| crystal | space group | system | functional | remark | result | experiment |
|---|---|---|---|---|---|---|
| ε-Ti2N | - | - | WC | - | density of states within about 0.2 eV of the Fermi level 0.488 states/eV per atom | - |
| Sn2Ge3Se2Te3 | Imm2 | - | DFT (r2SCAN) | doubtful: so small a gap may close between the k-points | calculated band gap 0.1 eV | - |
| TiAg2MgSe4 | I-4, tetragonal | - | HSE12s | - | calculated smallest direct gap 2.568 eV; hole mass (harmonic mean over directions) 1.001 m_e; shear modulus (Hill average) 12.05 GPa; Young's modulus (Hill average) 33.37 GPa; elastic constant C11 61.06 GPa; elastic constant C12 41.97 GPa | - |
| MoO3-II | P21/m, monoclinic | -0.5% biaxial strain in the (001) plane | M06 | - | onset of strong absorption (10 per μm) 5.169 eV; reflectance at 589 nm 15.41 %; refractive index at 589 nm 2.293; extinction coefficient at 589 nm 0.000; refractive index at 193 nm 3.159; extinction coefficient at 193 nm 1.351 | unstrained MoO3 (Pnma): refractive index = 2.3 |
| Zn2Pb3S5 | I4/mmm, tetragonal | - | DFT (PBEsol) | without LO-TO splitting | highest zone-center phonon 362 cm-1 | - |
| Al2GaN2As | P3m1, trigonal | - | hybrid DFT (HSE06) | - | density of states within about 0.4 eV of the Fermi level 0.085 states/eV per atom | - |
| monoclinic Cu2SiS3 | Cc | - | hybrid DFT (HSE06) | - | calculated band gap 2.6 eV | band gap = 2.56 eV (powder) |
| Ni9Hf2Mg | P4/mmm, tetragonal | +1.6% biaxial strain in the (001) plane | DFT (r2SCAN) | - | lattice constant a 3.727 Å; lattice constant c 10.73 Å; density 10.13 g/cm³; mean distance to the nearest neighbour 2.568 Å; shortest distance from Ni to its first shell of neighbours 2.544 Å; longest distance from Ni to its first shell of neighbours 2.636 Å | - |
| Ru2Ni2Ti2ZrHf | P-4m2, tetragonal | - | hybrid DFT (HSE06) | without LO-TO splitting | highest zone-center phonon 288 cm-1 | - |
| SiGeO4 | I-4, tetragonal | +3.6% shear strain between [100] and [001] | SevenNet-l3i5 (machine-learned potential) | - | energy relative to the unstrained cell 1.582 meV/atom; shear stress 0.881 GPa | - |
| AgCrTe4 | P2/m, monoclinic | - | DFT (r2SCAN) | - | density of states within about 0.4 eV of the Fermi level 0.358 states/eV per atom; largest spin moment on one atom 3.101 μB | - |
| GaLiSe2 | Pccm, orthorhombic | - | r2SCAN+D3(BJ) | - | volume 23 Å³/atom | GaLiSe2 (Pna21): volume = 22.98 Å³/atom (diffraction) |
| NiCo | P4/nmm, tetragonal | - | hybrid DFT (HSE06) | - | calculated band gap 0.0 eV | - |
| SiAsS3 | C2/m, monoclinic | - | vdW-DF-cx | - | volume 22 Å³/atom | - |
| V3Se2Te4 | P3m1, trigonal | - | DFT (LDA) | doubtful: the smearing may have much effect on the result | density of states within about 0.2 eV of the Fermi level 0.923 states/eV per atom; spin polarisation near the Fermi level -14.55 %; largest spin moment on one atom 0.586 μB | - |
| rock-salt NpS | - | - | hybrid DFT (HSE06) | without LO-TO splitting | highest zone-center phonon 297 cm-1 | - |
| CrVZrN3 | P3m1 | - | DFT (LDA) | - | formation energy -1.3 eV/atom | - |
| Ba3Y2MoO9 | P-3m1 | - | hybrid DFT (HSE06) | - | calculated band gap 3.3 eV | - |
| Hg6Mg2Sr | Immm, orthorhombic | +3.6% biaxial strain in the (001) plane | DFT (PBEsol) | - | density of states within about 0.2 eV of the Fermi level 0.359 states/eV per atom; mean in-plane stress, positive in tension 1.518 GPa | - |
| CaSn4Se5 | R-3m | +1.2% shear strain between [0001] and [11-20] | DFT (PBEsol) | - | energy relative to the unstrained cell 0.575 meV/atom; shear stress 0.581 GPa | - |
| alpha-cristobalite GeO2 | P41212, tetragonal | -1.6% uniaxial strain along [110] | DFT (r2SCAN) | - | calculated band gap 4.2 eV | unstrained GeO2 (amorphous): optical gap = 5.6 eV (absorption edge, fused glass) |
| AlCr5Si4 | P4/mmm, tetragonal | - | PET-OMat-S (machine-learned potential) | - | shear modulus (Hill average) 34.48 GPa; Young's modulus (Hill average) 95.00 GPa; elastic constant C11 177.0 GPa; elastic constant C12 121.0 GPa; elastic constant C13 108.5 GPa; elastic constant C33 147.2 GPa | - |
| ZnHgMg2Se4 | R3m, rhombohedral | - | PET-OMat-S (machine-learned potential) | - | shear modulus (Hill average) 16.78 GPa; Young's modulus (Hill average) 44.87 GPa; elastic constant C11 72.13 GPa; elastic constant C12 33.37 GPa; elastic constant C13 30.47 GPa; elastic constant C33 79.85 GPa | - |
| HgGe2SnTe4 | Cmmm, orthorhombic | - | hybrid DFT (HSE06) | - | density of states within about 0.2 eV of the Fermi level 0.209 states/eV per atom | - |